Task: estimate the HSE06@PBE result for PbSi2N4 (space group #9) (cell parameters taken from GeSi2N4).
Answer: theoretical energy band gap 3.0 eV

Q: What does r2SCAN give for Ge3Si11 (space group #44)?
A: The theoretical energy band gap is 0.7 eV.

Q: What does PBE give for Nb3Sb (space group Pm-3n) (+1.6% biaxial strain in the (001) plane)?
A: The theoretical energy band gap is 0.0 eV.
In the lab, unstrained Nb3Sb (Pm-3n) shows a band gap of 0 eV (a metal, no gap).

Task: estimate the LDA result for Sn4GeSi7 (space group #8) (under uniaxial strain of -1% in the [010] direction).
Answer: theoretical energy band gap 0.0 eV

Task: estimate the PBE result for Sr2SiCO6 (space group #155).
Answer: theoretical energy band gap 3.4 eV

Task: estimate the RPBE result for NaCl-type LaP ((001)-plane biaxial strain: -2.4%).
Answer: theoretical energy band gap 0.0 eV

Task: estimate the GLLB-SC result for TiSiO4 (space group #65) (under biaxial strain of +1.5% in the (001) plane, other dimensions fixed).
Answer: theoretical energy band gap 3.0 eV

Task: estimate the rSCAN result for cuprite-type Ag2O.
Answer: theoretical energy band gap 0.3 eV
Measurements on Ag2O (Pn-3m) find a band gap of 1.4 eV.

Q: What does LDA give for a sheet of MoO3?
A: The theoretical energy band gap is 1.7 eV.

Task: estimate the HSE06@PBE result for BAlP2 (space group #160).
Answer: theoretical energy band gap 1.2 eV

Q: What does HSE06@PBE give for Cs2Li2SiO4 (space group #2)?
A: The theoretical energy band gap is 5.4 eV.

Task: estimate the r2SCAN result for TlGeI3 (space group #160).
Answer: theoretical energy band gap 1.1 eV

Q: What does HSEsol give for SiGe7 (space group #25) (remark: doubtful: the step to a band edge, which was taken from another method's bands, may not hold here)?
A: The theoretical energy band gap is 0.6 eV.

Task: estimate the PBE result for Na3F2Cl (space group C2/c).
Answer: theoretical energy band gap 5.1 eV

Q: What does HSE06@PBE give for rhombohedral KNbO3 (space group #160) (under 2 GPa pressure)?
A: The theoretical energy band gap is 3.9 eV.

Task: estimate the rVV10 result for WGeSi (space group #107).
Answer: theoretical energy band gap 0.0 eV

Task: estimate the revPBE result for NaO3I (space group P213).
Answer: theoretical energy band gap 3.8 eV

Task: estimate the HSE06 result for the tantalum vanadium oxide TaVO5 (space group #10).
Answer: theoretical energy band gap 1.5 eV

Task: estimate the PBE result for the tantalum niobium nitride Ta2Nb3N5 (space group #187) ((0001)-plane biaxial strain: +1.2%).
Answer: theoretical energy band gap 0.0 eV

Q: What does HSE06@PBE give for h-BN (under biaxial strain of +1.5% in the (0001) plane, other dimensions fixed)?
A: The theoretical energy band gap is 4.6 eV.
As measured, unstrained BN (hexagonal, P63/mmc) has a band gap of 6.4 eV (approximate).

Q: What does optB88-vdW give for W3MoS5Se3 (space group P3m1)?
A: The theoretical energy band gap is 0.8 eV.

Q: What does PBEsol give for CsKGe2Br6 (space group #6) (-3% axial strain along [100] at fixed cross-section)?
A: The theoretical energy band gap is 2.8 eV.

Task: estimate the PBEsol result for VSi5C6 (space group #115) (under uniaxial strain of +2.25% in the [001] direction).
Answer: theoretical energy band gap 0.0 eV

Q: What does RPBE give for rutile SnO2 (space group #136) ((001)-plane biaxial strain: -3%)?
A: The theoretical energy band gap is 0.8 eV.
When unstrained SnO2 (P42/mnm) is measured, the band gap is 3.6 eV (0 K).

Q: What does HSE06@PBE give for Mo4Te7S (space group #8) ((001)-plane biaxial strain: +1.5%)?
A: The theoretical energy band gap is 1.0 eV.

Task: estimate the PBE result for the hafnium molybdenum nitride HfMo2N3 (space group #187) (under biaxial strain of +3% in the (10-10) plane, other dimensions fixed).
Answer: theoretical energy band gap 0.0 eV

Q: What does PBE+D3 give for LiBaGaP2 (space group I-4m2) (+2% uniaxial strain along [001], other dimensions held)?
A: The theoretical energy band gap is 0.7 eV.

Task: estimate the PBEsol result for Mg3HgSTe3 (space group Pmm2).
Answer: theoretical energy band gap 1.1 eV

Task: estimate the PBE result for Ga5AlN5As (space group Cm).
Answer: theoretical energy band gap 0.0 eV

Task: estimate the LAK result for the hafnium niobium nitride Hf2NbN3 (space group #71) (cell parameters taken from Ti2NbN3).
Answer: theoretical energy band gap 0.0 eV

Task: estimate the revPBE result for a two-dimensional structure of tin zinc oxide Sn3ZnO4.
Answer: theoretical energy band gap 2.7 eV

Q: What does PBE give for K2NiF4-type Sr2RuO4 ((001)-plane biaxial strain: -0.8%)?
A: The theoretical energy band gap is 0.0 eV.